Crystal, Symmetry, System, Theory, Remark, Result, experiment
NiAs-type AlP, P63/mmc, "Te substituting for P, 1 in 18", HSE06, doubtful: it includes the strain energy of another functional's geometry, substitution energy 0.32 eV, -
RuRhPtAl3(010) surface, #38, 8.3 Å thick film, LDA, -, work function 4.93 eV, -
α-cristobalite beryllium fluoride(001) surface, -, 8.3 Å thick film, SevenNet-l3i5+D3(BJ) (machine-learned potential), -, surface energy 0.84 J/m², -
Ir3RhIn4, I4/mmm, "(100) surface, 6.9 Å film", PBEsol, -, work function 4.83 eV, -
manganese aluminum (MnAl), #221, -, r²SCAN, -, density of states within about 0.4 eV of the Fermi level 0.506 states/eV per atom; spin polarisation near the Fermi level -42.15 %; largest spin moment on one atom 3.368 μB, "MnAl (τ, P4/mmm): ordered moment 1.94 μB (for Mn)"
ScPd2Ga, Fm-3m, "Pb substituting for Ga, 6.25% Pb", r²SCAN, -, density of states within about 0.4 eV of the Fermi level 0.481 states/eV per atom, -
Mg3AgIn12, #123, "neutral indium monovacancy (site 1 of 5), simulation box of 32 atoms", PBEsol, -, density of states within about 0.4 eV of the Fermi level 0.439 states/eV per atom, -
In3AlAs2Sb2(11-20) surface, #156, 6.6 Å thick film, LDA, -, electron affinity 4.42 eV, -
Nb4O5, P42/nmc, "(001) surface, 4.8 Å film", r²SCAN, -, mean distance to the nearest neighbour 2.014 Å; distance between the film's outermost nuclei 3.855 Å; shortest distance between two atoms 1.985 Å, -
RuIrCuAl, #99, "silver dopant on a copper site, 1-in-8 replacement", HSE06, -, substitution energy 1.19 eV, -
6R-tantalum disulfide, -, "manganese dopant on a tantalum site (site 1 of 2), 1-in-8 replacement", HSEsol, -, largest spin moment on one atom 4.010 μB, -
Y2RhSi2, P4/mbm, "(100) surface, 6.5 Å film", r²SCAN, -, work function 3.48 eV, -
Pd13Ag3, Amm2, "neutral Pd vacancy (site 3 of 7), 32-atom cell, Pd-rich", r²SCAN, -, formation energy 1.32 eV, -
ScRh2NiB, P4/mmm, "Co substituting for Rh, 1 in 12", HSE12, -, density of states within about 0.4 eV of the Fermi level 0.052 states/eV per atom, -
hexagonal La2O3, P-3m1, -, DD-r²SCANH, -, computed widest gap near the Fermi level 6.117 eV; computed gap between filled and empty levels 6.117 eV, band gap 5.9 eV
Sn2Si5, C2/m, "(001) surface, 9.2 Å film, hydrogen-capped", LDA, -, electron affinity 4.16 eV, -
Co3PdNi2(11-20) surface, #156, 5.1 Å thick film, r²SCAN, -, mean distance to the nearest neighbour 2.382 Å; distance between the film's outermost nuclei 4.301 Å; shortest distance between two atoms 2.314 Å, -
tetragonal perovskite strontium zirconate, -, -, MS-B86bl, -, volume 14.2 Å³ per atom, SrZrO3 (Pnma): volume 13.79 Å³/atom (diffraction)
Rh3PtGa2, #10, "neutral platinum monovacancy, simulation box of 24 atoms", optB88-vdW, -, density of states within about 0.4 eV of the Fermi level 0.760 states/eV per atom, -
TiTaMo2, #99, -, HSE06, -, density of states within about 0.2 eV of the Fermi level 0.814 states/eV per atom; mean Fermi velocity 5.212 10⁵ m/s, -
GdNi4As2(100) surface, #136, 10.8 Å thick film, HSE06, doubtful: it includes the strain energy of another functional's geometry, surface energy 1.19 J/m², -
Pt2Ni3Cu5, #187, -, HSE06, -, density of states within about 0.4 eV of the Fermi level 0.445 states/eV per atom, -
Ga2SeS, P2/m, "sheet, 1 layer", LDA, -, cleavage energy 0.16 J/m², -
chalcopyrite CuAlS2, I-42d, -, DD-RSH-CAM, -, computed widest gap near the Fermi level 3.899 eV; computed gap between filled and empty levels 3.899 eV, band gap 3.49 eV (chalcopyrite)